DFT results

Formula & Symmetry & Case & Theory & Remark & Result & expt. \\
\hline
RuSnPb & Ima2 & - & r2SCAN & - & formation energy 0.08 eV/atom & - \\
(110) Cd$_2$OTe surface & I-42d & 4.1 Å thick & r2SCAN+rVV10 & - & electron affinity 3.69 eV & - \\
PbTi$_3$O$_7$ & P2$_1$/m & vanadium-on-Ti substitution (site 3 of 3), 1 of 12 replaced & r2SCAN & doubtful: differences from other cells or methods may come from unequal k-meshes, smearings or other settings & largest spin moment on one atom 0.762 μB & - \\
(10-10) Ni$_5$Al surface & P-62m & 14.9 Å thick & r2SCAN+rVV10 & - & density of states within about 0.2 eV of the Fermi level 1.033 states/eV per atom; spin polarisation near the Fermi level -54.34 %; largest spin moment on one atom 0.699 μB & - \\
Ga2SSeTe & Cm, no. 8 & - & HISS & - & computed smallest direct gap 1.982 eV & - \\
(11-20) TiNbCAs surface & P-3m1 & 8.1 Å thick & PET-MAD-S 1.6 (machine-learned potential) & - & surface energy 2.39 J/m2 & - \\
PtS2 & - & neutral S vacancy in a sheet, 36-atom cell, S-rich & PBEsol & - & formation energy 1.99 eV & - \\
SrCa$_3$Ir$_2$Au$_2$In$_8$ & Cm & - & r2SCAN & - & computed band gap 0.00 eV & - \\
Li2SrSnSe4 & I-42m & (100) surface, 10.5 Å film & HISS+SOC & - & ionization energy 7.08 eV & - \\
Zr$_2$Pt$_3$S$_5$Se$_5$ & P3m1 & - & HSE06+D3(BJ) & - & computed widest gap near the Fermi level 0.589 eV; computed gap between filled and empty levels 0.589 eV & - \\
NiZn$_{13}$ & C2/m & - & PET-OMat-S (machine-learned potential) & without LO-TO splitting & highest zone-center phonon frequency 220 cm-1 & - \\
beta-PbO$_2$ & - & Se$_{\mathrm{O}}$, 1 of 16 replaced & r2SCAN & - & lattice constant a 5.101 Å; lattice constant c 3.452 Å; mean distance from the doped site to its 3 nearest neighbours 2.619 Å; change in volume per atom 5.526 % & - \\
SiGe & Pmma & Sn$_{\mathrm{Si}}$ (site 3 of 3), 1 of 24 replaced & r2SCAN & - & lattice constant a 3.941 Å; lattice constant b 3.946 Å; lattice constant c 16.71 Å; mean distance from the doped site to its 4 nearest neighbours 2.564 Å; change in volume per atom 1.258 % & - \\
(010) AgAlS$_2$ surface & Pna2$_1$ & 7.9 Å thick & mBEEF & - & electron affinity 3.67 eV & - \\
BaSr2Zn & P4/mmm & (110) surface, 8.4 Å film & HSE06 & - & computed band gap 0.00 eV & - \\
Rb$_2$Cd$_2$OSe$_2$ & P-1 & - & SevenNet-0 (machine-learned potential) & - & volume 28.9 Å³/atom & - \\
PtZn$_7$Ag & Fmm2 & - & r2SCAN+D3(BJ)+SOC & doubtful: it includes the strain energy of another functional's geometry & formation energy -0.15 eV/atom & - \\
ZrTiSe$_4$ & P2/m & - & optB86b-vdW & - & density of states within about 0.4 eV of the Fermi level 0.288 states/eV per atom & - \\
(001) La$_2$GaTe surface & Cmcm & 17.4 Å thick & HSE06 & - & work function 2.78 eV & - \\
K2MnCl4Br2 & I4/mmm & Re substituting for Mn, 1 in 4 & optB88-vdW & - & net spin moment of the cell 12 μB; largest spin moment on one atom 2.876 μB & - \\
In5AlSb6 & P3m1 & Te substituting for Sb (site 4 of 6), 1 in 18 & LDA & doubtful: it includes the strain energy of another functional's geometry & substitution energy 0.18 eV & - \\
TiPd5Cu2 & I4/mmm & - & PET-MAD-S 1.6 (machine-learned potential) & - & volume 14.1 Å³/atom & - \\
B2NP & Pmc21 & (110) surface, 10.0 Å film & PBEsol & - & surface energy 0.59 J/m2 & - \\
Nb$_2$RuCo$_3$ & P6$_3$/mmc & - & PET-OMat-S (machine-learned potential) & - & shear modulus (Hill average) 86.51 GPa; Young's modulus (Hill average) 229.3 GPa; elastic constant C11 360.1 GPa; elastic constant C12 137.7 GPa; elastic constant C13 163.5 GPa; elastic constant C33 319.0 GPa & - \\
Mg2PN3 & Cmc21 & - & DD-r2SCANH & - & computed widest gap near the Fermi level 6.169 eV; computed gap between filled and empty levels 6.169 eV & band gap = 5.3 eV (powder, N K-edge X-ray emission and absorption spectroscopy) \\
BaPd$_2$Al & R-3m & neutral Va$_{\mathrm{Ba}}$, relative to the pure elements, supercell of 52 atoms & PET-OMat-S (machine-learned potential) & - & formation energy 2.48 eV & - \\
B$_3$InSb$_3$As & Pmm2 & - & r2SCAN & - & density of states within about 0.4 eV of the Fermi level 0.147 states/eV per atom & - \\
LaGa6Al & P4/mmm & Hg substituting for Ga (next to 2 Al and 3 Ga), 1 in 24 & r2SCAN+SOC & - & density of states within about 0.4 eV of the Fermi level 0.325 states/eV per atom & - \\
Mg7ZnO8 & Cm & neutral Mg vacancy (site 6 of 7), 32-atom cell & LDA & - & net spin moment of the cell 2 μB; largest spin moment on one atom 0.603 μB & - \\
SrMg2In6 & Immm & neutral In vacancy (5-fold site), 36-atom cell & r2SCAN & doubtful: a label or description may not fit the structure that was computed & mean outward shift of the defect site's first shell of neighbours -0.595 Å; largest shift of a host atom 2.418 Å & - \\
FeRh2S4 & I41/amd & Br substituting for S, 1 in 16 & AM05 & doubtful: the run may have ended in a false, metastable or unconverged electronic or spin state & spin polarisation near the Fermi level -8.46 %; net spin moment of the cell 2.49 μB & - \\
ScHfN$_2$ & P6$_3$/mmc & neutral Va$_{\mathrm{N}}$, 32 atoms/cell & PBEsol & - & density of states within about 0.4 eV of the Fermi level 0.282 states/eV per atom & - \\